First-principles data

When Ti2GeSi [P4/mmm] is calculated with MACE-MPA-0 (machine-learned potential), the elastic stiffness coefficient c<sub>11</sub> is 199.1 GPa, the elastic stiffness coefficient c<sub>12</sub> is 88.36 GPa, the elastic stiffness coefficient c<sub>13</sub> is 126.2 GPa, the elastic stiffness coefficient c<sub>33</sub> is 272.3 GPa and the elastic stiffness coefficient c<sub>44</sub> is 48.78 GPa.
We ran vdW-DF-cx on trigonal selenium [P3<sub>2</sub>21, no. 154] and found that its average volume per atom is 24 Å^3/atom. In the lab, it shows a volume of 26.10 Å³/atom (diffraction).
When K2NiF4-type dicalcium silicate [I4/mmm, no. 139] is calculated with DFT-r2SCAN, the hole conductivity effective mass (directional harmonic mean) is 1.080 m_e.
When a sheet of Sc2Se2Te is calculated with DFT-PBEsol, the conduction band minimum below the vacuum level is 4.7 eV.
When trigonal SnSSe [P-3m1, no. 164] is calculated with PBE+D3(BJ), the DOS at the Fermi level is 0.427 states/eV per atom.
When TiMoAlC [P-3m1] is calculated with DFT-PBEsol, the minimum optical phonon frequency ω<sub>min</sub> at the Γ point (imaginary modes negative) is 94.73 cm-1.
We ran PET-OMat-S+D3(BJ) (machine-learned potential) on orthorhombic Sc<sub>3</sub>GaAl<sub>2</sub>N<sub>6</sub> [Amm2, no. 38] and found that its ΔH<sub>f</sub> is -1.5 eV per atom.
We ran DFT-PBEsol on trigonal AgCu<sub>2</sub>Au [P3m1, no. 156] and found that its average volume per atom is 14 Å^3/atom.